Computed values

Fe2AlB2 [Cmmm] | DFT (PBE) | lattice constant a: 2.915 Å | lattice constant b: 11.02 Å | lattice constant c: 2.852 Å; vs measured: a = 2.925, b = 11.033, c = 2.868 Å (neutron powder diffraction, on the paper's own axes)
InSbNi2O6 [R3] | DFT (PBE) (remark: not the ground state) | largest spin moment on one atom: 1.579 μB; vs measured: ordered moment = 1.89 μB (trigonal corundum-related Ni3TeO6 type, for Ni, 1.7 K, neutron powder diffraction)
ordered PbSn0.5Si0.5Cl6 [C2] | PBE+D3(BJ) | calculated band gap: 2.40 eV
S-Al2CuMg(010) surface, thickness t = 13.8 Å | r2SCAN meta-GGA (remark: doubtful) | density of states within about 0.2 eV of the Fermi level: 0.344 states/eV per atom
Hf4TiN5 [I4/mmm], (110) surface, 6.7 Å film | DFT (PBEsol) | calculated band gap: 0.00 eV
ordered Hf0.5Zr0.5O2(010) surface [Pmmn], thickness t = 7.2 Å | DFT (PBEsol) | calculated band gap: 3.55 eV
Sn2CuAu [P312], Ag_Cu defect (site 1 of 3), Ag doping level: 11.1% | DFT-LDA | density of states within about 0.4 eV of the Fermi level: 0.358 states/eV per atom
indium monoarsenide [R-3m], Sn_In defect, doped with 12.5% tin and biaxially strained by +0.8% in the (111) plane | DFT (PBEsol) | lattice constant a: 4.030 Å | lattice constant c: 9.724 Å | mean distance from the doped site to its 6 nearest neighbours: 2.835 Å | change in volume per atom: 0.183 %
tungsten sulfide selenide [P-6m2], Mo_W defect (next to 6 Se), 1/12 substitution | HSE06@PBE | calculated widest gap near the Fermi level: 0.991 eV | calculated gap between filled and empty levels: 0.991 eV; vs measured: WSeS (P3m1): optical gap = 1.9 eV (film, 1 layer, 0 K, photoluminescence)
zincblende scandium(III) nitride | PBE0 | calculated band gap: 4.36 eV; vs measured: ScN (Fm-3m): band gap = 0.9 eV
PtW(001) surface [Pmma], thickness t = 19.9 Å | rev-vdW-DF2 | calculated band gap: 0.00 eV
NiCoSi4(11-20) surface [R-3m], thickness t = 5.7 Å | r2SCAN meta-GGA (remark: doubtful) | density of states within about 0.2 eV of the Fermi level: 0.520 states/eV per atom
PdSn4 [Ccce], (001) surface, 6.5 Å film | DFT-LDA | work function: 4.47 eV
Ti2GeO6 [C2] | HSE06 hybrid DFT (remark: doubtful: it includes the strain energy of another functional's geometry) | energy of mixing from GeO2 and TiO2 in the P3221 structure: -1.267 meV/atom
Ga2Al2GeO8 [C2/m] | WC (remark: doubtful: it includes the strain energy of another functional's geometry) | energy of formation: -2.29 eV/atom
Sn2Cu5Ag [Pmm2], Cd_Sn defect (site 1 of 2), Cd doping level: 25% | MS2 | density of states within about 0.4 eV of the Fermi level: 0.282 states/eV per atom
ordered Zr0.5Ti0.5Te2 [P2/m], nanosheet, 1 monolayer | PET-OMat-S (machine-learned potential) (remark: doubtful: it includes the strain energy of another functional's geometry) | energy of formation: -0.78 eV/atom
TaMo4 [I4/m], (110) surface, 5.0 Å film | DFT-LDA | surface energy: 3.61 J/m2
C40 NbSi2 [P6222], (0001) surface, 4.4 Å film | DFT (PBEsol) | density of states within about 0.2 eV of the Fermi level: 0.706 states/eV per atom
RbCuO [I4/mmm], N substituting for O, 8.33% N | PBE+U+D3(BJ) | calculated gap between filled and empty levels: 0.819 eV
Pb6SeS5 [C2/m] | optB88-vdW (remark: doubtful) | hole mass (harmonic mean over directions): 0.136 m_e
InFe3O6 [R3] | PBE+U | largest spin moment on one atom: 4.169 μB
InB5Al2N8 [I-4m2], neutral Al_B defect (4-fold site), 32-atom simulation cell, with respect to the elemental phases | r2SCAN meta-GGA | defect formation energy: -1.57 eV
BaLiP [P-62m], Se_P defect (next to 6 Ba and 3 Li), Se doping level: 16.7% | DFT (PBEsol) (remark: doubtful) | net spin moment of the cell: 0.295 μB | largest spin moment on one atom: 0.011 μB
Pb2SeSO6 [Pm] | optB88-vdW | hole mass (harmonic mean over directions): 2.415 m_e | shear modulus (Hill average): 23.10 GPa | Young's modulus (Hill average): 61.02 GPa | highest zone-centre vibration of the computed cell: 840.4 cm⁻¹ | energy of mixing from PbSO3 and PbSeO3 in the P21/m structure: -0.800 meV/atom | Poisson's ratio (Hill average): 0.321
TiS2 [P-3m1], sheet, 5 layers | r2SCAN meta-GGA | work function: 5.94 eV
PbZrSi3Ge5 [Imm2] | MACE-MPA-0 (machine-learned potential) | energy of formation: 0.20 eV/atom
Cd2SnSe2Te(11-20) surface [P3m1], thickness t = 8.4 Å | DFT (PBEsol) | ionization energy: 4.44 eV
In6Te3Se2S [Cm] | PBE+D3(BJ) | lattice constant a: 7.187 Å | lattice constant b: 12.45 Å | lattice constant c: 8.749 Å | density: 5.565 g/cm³ | mean distance to the nearest neighbour: 2.709 Å | β of the conventional cell: 105.8 °
SnHfS4 [C2/m] | PBE+D3(BJ) | mean spacing of the layers: 5.800 Å
MoReS2Te2 [Cm] | PBE+D3(BJ) | volume: 19.8 Å³/atom
InGa2PAs2 [Imm2] | AM05 | calculated widest gap near the Fermi level: 0.457 eV | calculated gap between filled and empty levels: 0.457 eV